{"compound": "Pr2NiZrO6", "space_group": "P2_1/c", "method": "HSE06 hybrid DFT", "remark": "4f levels left out", "calculated minimum direct band gap [eV]": 5.23}
{"compound": "K3CaCr2O8H", "space_group": "C2/m", "method": "r²SCAN+U", "calculated minimum direct band gap [eV]": 0.67}
{"compound": "Rb2RaCd2O4", "space_group": "C2/m", "method": "HSE06 hybrid DFT", "calculated minimum direct band gap [eV]": 2.60, "bandgap calculated with spin–orbit coupling (SOC) [eV]": 2.41, "calculated direct band gap with SOC [eV]": 2.56}
{"compound": "Ca2TaMoO6", "space_group": "P2_1/m", "method": "HSE06 hybrid DFT", "calculated minimum direct band gap [eV]": 2.48}
{"compound": "Na2TiO2F", "space_group": "C2/m", "method": "HSE06 hybrid DFT", "calculated minimum direct band gap [eV]": 2.49}
{"compound": "C40H24S2", "space_group": "P-1", "method": "HSE06 hybrid DFT", "calculated minimum direct band gap [eV]": 1.26, "bandgap calculated with spin–orbit coupling (SOC) [eV]": 1.26, "measured": "C40H24S2 (P-1): optical gap = 1.81 eV (film, UV-vis absorption onset)"}
{"compound": "Cs3Pm2ErTe6", "space_group": "C2/m", "method": "HSE06 hybrid DFT", "remark": "4f levels left out", "calculated minimum direct band gap [eV]": 2.47, "bandgap calculated with spin–orbit coupling (SOC) [eV]": 1.59, "calculated direct band gap with SOC [eV]": 2.35}
{"compound": "MgIn2GeO6", "space_group": "R3", "method": "HSE06 hybrid DFT", "calculated minimum direct band gap [eV]": 3.79, "bandgap calculated with spin–orbit coupling (SOC) [eV]": 3.76}
{"compound": "Gd2ZnO4", "space_group": "C2/m", "method": "HSE06 hybrid DFT", "calculated minimum direct band gap [eV]": 4.58}
{"compound": "C18H18ClFeN", "space_group": "P-1", "method": "HSE06 hybrid DFT", "calculated minimum direct band gap [eV]": 4.12, "bandgap calculated with spin–orbit coupling (SOC) [eV]": 4.00}
{"compound": "Rb3HPo", "space_group": "Pm-3m", "method": "HSE06 hybrid DFT", "calculated minimum direct band gap [eV]": 2.90, "bandgap calculated with spin–orbit coupling (SOC) [eV]": 2.25, "calculated direct band gap with SOC [eV]": 2.25}
{"compound": "C6H8O6U", "space_group": "P-1", "method": "HSE06 hybrid DFT", "calculated minimum direct band gap [eV]": 4.67, "bandgap calculated with spin–orbit coupling (SOC) [eV]": 4.47, "calculated direct band gap with SOC [eV]": 4.48}
{"compound": "TlSn2MoF8", "space_group": "P-1", "method": "HSE06 hybrid DFT", "calculated minimum direct band gap [eV]": 2.81}
{"compound": "UTe2I2", "space_group": "C2/m", "method": "HSE06 hybrid DFT", "calculated minimum direct band gap [eV]": 1.54}
{"compound": "KCoRhSe3", "space_group": "P2_1/m", "method": "HSE06 hybrid DFT", "calculated minimum direct band gap [eV]": 1.94}
{"compound": "TlOCl", "space_group": "Pmmn", "method": "HSE06 hybrid DFT", "calculated minimum direct band gap [eV]": 2.21, "bandgap calculated with spin–orbit coupling (SOC) [eV]": 1.87, "calculated direct band gap with SOC [eV]": 2.21}